At the r²SCAN level, La2In3 in P4/mbm, #127 shows an interband ε2 at 3 eV of 11 and an interband ε2 at 5 eV of 8.0. In experiments on C (R-3m), the volume is 9.95 Å³/atom (diffraction). At the r²SCAN+rVV10 level, rhombohedral C60 polymer (carbon) in R-3m, #166 shows a V/N of 9.9 Å3/atom. According to r²SCAN+rVV10, CaAg6Cl8 in P-3, #147 has a formation energy from the elements of -1.05 eV per atom. At the r²SCAN level, BaB2O3(OH)2 in P2/c shows a CBM effective mass of 0.57 m0. At the r²SCAN level, RbLaTe2O8 in C2/c, #15 shows a V/N of 14.4 Å3/atom. According to r²SCAN + SOC, Cs3Cd2Cl4F3 in Imm2, #44 has a valence-band spin splitting of 0.00 meV and a CB spin splitting of 0.00 meV. At the r²SCAN level, CrB-type PrNi shows a compression modulus of 62 GPa. At the r²SCAN level, KLiTmF5 in P21/c shows a bulk-to-shear modulus ratio of 1.98, a longitudinal speed of sound of 4.55 km s⁻¹, a shear-wave speed cs of 2.50 km s⁻¹, an average speed of sound of 2.78 km s⁻¹, a characteristic Debye temperature Θ of 352 K and an amorphous limit of the lattice thermal conductivity of 0.96 W/m·K. When KB5O7(OH)2 (P21/c) is measured, the volume is 10.90 Å³/atom (100 K, diffraction). At the r²SCAN level, KB5O7(OH)2 in P21/c, #14 shows a V/N of 10.9 Å3/atom. At the r²SCAN+rVV10 level, Cs5PtAs2 in P63/mmc, #194 shows an arsenic 4p occupation number per atom of 4.4 and a centre of gravity of the occupied As 4p states with respect to the Fermi energy of -1.60 eV. According to r²SCAN + SOC, NH4H2PO4 in P212121 has a valence-band spin splitting of 0.00 meV and a CB spin splitting of 0.00 meV. At the r²SCAN level, Cu5Ge2S7 in Cc, #9 shows an average QTAIM atomic volume of Cu of 13.4 Å3, an average QTAIM atomic volume of Ge of 13.4 Å3 and an average QTAIM atomic volume of S of 22.8 Å3. According to r²SCAN, Sc2Ti4In3C3 in C2/c, #15 has an average QTAIM atomic volume of Sc of 10.9 Å3, an average QTAIM atomic volume of Ti of 10.4 Å3, an average QTAIM atomic volume of In of 27.9 Å3 and an average QTAIM atomic volume of C of 15.0 Å3. At the r²SCAN level, Al2Ge2O7 in P21/c, #14 shows a shear modulus μ of 68.9 GPa, a Young's modulus of elasticity of 176 GPa, a transverse contraction ratio of 0.28, a mass per unit volume of 4.14 g/cm^3, a bulk modulus of elasticity of 129 GPa and a universal anisotropy index A^U of 0.28. According to r²SCAN+rVV10, ammonium tin tribromide in R3, #146 has an electron DOS mass mde of 0.76 m0, a 300 K effective density of conduction-band states NC of 1.7e+19 per cm³, an energy offset of the second conduction band from the first of 0.36 eV, an effective mass of holes of 0.29 m0, a valence-band density-of-states effective mass of 0.28 m0 and a valence band effective density of states Nv at 300 K of 3.8e+18 per cm³. According to r²SCAN+rVV10, PaOTe in P4/nmm, #129 has a density of states at the Fermi energy of 0.47 per eV per atom.